Simulation summary

InAl3P2SbAs in Amm2, at 6 GPa; rVV10 (remark: without LO-TO splitting); highest phonon wavenumber at q = 0 (without LO–TO splitting) 419 1/cm
HfN2Zn in I-42d; r2SCAN meta-GGA (remark: without LO-TO splitting); highest phonon wavenumber at q = 0 (without LO–TO splitting) 753 1/cm
monoclinic HfO2, -2% equibiaxial strain in (010); r2SCAN meta-GGA (remark: without LO-TO splitting); highest phonon wavenumber at q = 0 (without LO–TO splitting) 779 1/cm; vs expt.: unstrained HfO2 (monoclinic, P21/c): highest zone-centre phonon 774 cm⁻¹ (highest Raman-active mode, Raman spectroscopy)
ilmenite NiO3Ti in R-3, +4.5% [1-100] uniaxial strain, lateral dimensions fixed; r2SCAN meta-GGA (remark: not the ground state; without LO-TO splitting); highest phonon wavenumber at q = 0 (without LO–TO splitting) 663 1/cm; vs expt.: unstrained NiO3Ti (R-3): highest zone-centre phonon 705 cm⁻¹ (powder, Raman spectroscopy)
Cd2Pb3SeTe4 in R-3m; r2SCAN meta-GGA (remark: without LO-TO splitting); highest phonon wavenumber at q = 0 (without LO–TO splitting) 137 1/cm
F6HfNa2 in P-62m; r2SCAN+D3(BJ)-ATM (remark: without LO-TO splitting); highest phonon wavenumber at q = 0 (without LO–TO splitting) 523 1/cm
As4Bi2Ga3In3 in P3m1; r2SCAN meta-GGA (remark: without LO-TO splitting); highest phonon wavenumber at q = 0 (without LO–TO splitting) 248 1/cm
AlCs2F6Li in P-3m1; r2SCAN+D3(BJ) (remark: without LO-TO splitting); highest phonon wavenumber at q = 0 (without LO–TO splitting) 693 1/cm
Mg3S3TeZn in R3m; r2SCAN meta-GGA (remark: without LO-TO splitting); highest phonon wavenumber at q = 0 (without LO–TO splitting) 333 1/cm
AlGa3N2P2 in Cmm2; r2SCAN meta-GGA (remark: doubtful: differences from other cells or methods may come from unequal k-meshes, smearings or other settings; without LO-TO splitting); highest phonon wavenumber at q = 0 (without LO–TO splitting) 554 1/cm
In5P4Sb in Cm, uniaxial [100] strain of +3%; r2SCAN meta-GGA (remark: without LO-TO splitting); highest phonon wavenumber at q = 0 (without LO–TO splitting) 320 1/cm
BaO in P42/mnm; GGA-PBEsol (remark: without LO-TO splitting); highest phonon wavenumber at q = 0 (without LO–TO splitting) 386 1/cm; vs expt.: BaO (Fm-3m): highest zone-centre phonon 146 cm⁻¹ (infrared TO mode)
InGa4As5 in R3m; GGA-PBEsol (remark: without LO-TO splitting); highest phonon wavenumber at q = 0 (without LO–TO splitting) 269 1/cm
BiIn2S6Sb in Pmn21, +1.5% equibiaxial strain in (100); r2SCAN meta-GGA (remark: without LO-TO splitting); highest phonon wavenumber at q = 0 (without LO–TO splitting) 325 1/cm
GeO8Si3 in C2/m; r2SCAN meta-GGA (remark: without LO-TO splitting); highest phonon wavenumber at q = 0 (without LO–TO splitting) 931 1/cm
HfTiSe2Te2 in P2/m, -1% uniaxial strain along [010]; r2SCAN+D3(BJ) (remark: without LO-TO splitting); highest phonon wavenumber at q = 0 (without LO–TO splitting) 255 1/cm
luzonite AsCu3S4; r2SCAN meta-GGA (remark: without LO-TO splitting); highest phonon wavenumber at q = 0 (without LO–TO splitting) 331 1/cm
Bi4As2Se3 in P-3m1, -1% uniaxial strain along [1-100]; rVV10 (remark: without LO-TO splitting); highest phonon wavenumber at q = 0 (without LO–TO splitting) 165 1/cm
O9Pb3SnTi2 in P4mm; GGA-PBEsol (remark: doubtful: it relaxed to a cell whose proportions differ from the given one's by over 8%; without LO-TO splitting); highest phonon wavenumber at q = 0 (without LO–TO splitting) 804 1/cm
F6NaRu in R-3; r2SCAN meta-GGA (remark: without LO-TO splitting); highest phonon wavenumber at q = 0 (without LO–TO splitting) 659 1/cm
Ba2GeNi in R3m; GGA-PBEsol (remark: without LO-TO splitting); highest phonon wavenumber at q = 0 (without LO–TO splitting) 193 1/cm
C54 Al2Ru, -1% equibiaxial strain in (001); r2SCAN meta-GGA (remark: without LO-TO splitting); highest phonon wavenumber at q = 0 (without LO–TO splitting) 481 1/cm
O4Sc2Sr in Fd-3m; r2SCAN meta-GGA (remark: without LO-TO splitting); highest phonon wavenumber at q = 0 (without LO–TO splitting) 639 1/cm
CdO6Sr2Zn3 in C2, in the unit cell of Ba2Zn3CdO6; SevenNet-l3i5 (machine-learned potential) (remark: without LO-TO splitting); highest phonon wavenumber at q = 0 (without LO–TO splitting) 543 1/cm
Ag2GeS2Te in Imm2; r2SCAN meta-GGA (remark: without LO-TO splitting); highest phonon wavenumber at q = 0 (without LO–TO splitting) 393 1/cm
NW2 in P63/mmc; GGA-PBEsol (remark: without LO-TO splitting); highest phonon wavenumber at q = 0 (without LO–TO splitting) 579 1/cm
zinc-blende CdS in F-43m, uniaxial [111] strain of +2.4%; GGA-PBEsol (remark: without LO-TO splitting); highest phonon wavenumber at q = 0 (without LO–TO splitting) 229 1/cm; vs expt.: CdS (F-43m): highest zone-centre phonon 246 cm⁻¹ (film, 4.1 nm, 100 K, in situ resonant Raman)
In4GaAs5 in I-4; PET-MAD-S 1.6 (machine-learned potential) (remark: without LO-TO splitting); highest phonon wavenumber at q = 0 (without LO–TO splitting) 233 1/cm; vs expt.: In0.8Ga0.2As (alloy, F-43m): highest zone-centre phonon 250 cm⁻¹ (far-infrared reflectivity)
GeSi9Sn2 in P3m1, uniaxial [0001] strain of -1.2%; r2SCAN meta-GGA (remark: without LO-TO splitting); highest phonon wavenumber at q = 0 (without LO–TO splitting) 488 1/cm
Rh3PtAl4 in Pmmm; r2SCAN meta-GGA (remark: without LO-TO splitting); highest phonon wavenumber at q = 0 (without LO–TO splitting) 340 1/cm
Ga4In2PSb5 in P3m1, (11-20) plane strained biaxially by +2.4%, remaining dimensions unchanged; r2SCAN meta-GGA (remark: without LO-TO splitting); highest phonon wavenumber at q = 0 (without LO–TO splitting) 324 1/cm
sinoite (N2OSi2); PET-OMAD-S (machine-learned potential) (remark: without LO-TO splitting); highest phonon wavenumber at q = 0 (without LO–TO splitting) 1055 1/cm